magnesium cyanamide [#122]
functional: GGA-PBEsol
low-frequency dielectric constant: 5.8

ordered Cs₀.₅Rb₀.₅H [#123], (110)-plane biaxial strain: +1.2%
functional: GGA-PBEsol
low-frequency dielectric constant: 13.8

Ba2MgUO6 [Fm-3m]
functional: GGA-PBEsol
low-frequency dielectric constant: 21.5

Y2O2Te [I4/mmm], +1% biaxial strain in the (110) plane
functional: r²SCAN
low-frequency dielectric constant: 25.6

RbAuF₆ [#166]
functional: GGA-PBEsol
low-frequency dielectric constant: 5.1

La₆UO₁₂ [#148], (0001)-plane biaxial strain: +1%
functional: GGA-PBEsol
low-frequency dielectric constant: 18.6

alpha-gallium(III) oxide [#167]
functional: GGA-PBEsol
low-frequency dielectric constant: 15.0
experimental value: Ga2O3 (alpha, corundum, R-3c): static permittivity = 12.14 (film, in the basal plane, 300 K, infrared ellipsometry with LST relation)

9R-BaGeO3 [R-3m]
functional: GGA-PBEsol
low-frequency dielectric constant: 22.0

BeFeSi [#107]
functional: GGA-PBEsol
remark: doubtful
low-frequency dielectric constant: 42.0

cubic zirconium dioxide [#225]
functional: GGA-PBEsol
low-frequency dielectric constant: 40.3
experimental value: static permittivity = 29.3 (cubic)

hexagonal lanthana [#164], +2% uniaxial deformation along [112̄0]
functional: GGA-PBEsol
low-frequency dielectric constant: 26.8
experimental value: unstrained La2O3 (hexagonal, P-3m1): static permittivity = 30

Mg₂HgS₂Te [#8]
functional: GGA-PBEsol
remark: doubtful
low-frequency dielectric constant: 10.7

NaTlGeF6 [F-43m]
functional: GGA-PBEsol
low-frequency dielectric constant: 8.2

orthorhombic potassium aluminate
functional: GGA-PBEsol
low-frequency dielectric constant: 8.2

alpha-lithium nitride, (0001) biaxial strain, ε∥ = +2%, ε⊥ = 0
functional: AM05
remark: doubtful
low-frequency dielectric constant: 11.9
experimental value: unstrained Li3N (P6/mmm): static permittivity = 6 (along c, infrared reflectivity)

Li₂Nb₂Se₃S [#156]
functional: GGA-PBEsol
remark: doubtful
low-frequency dielectric constant: 16.0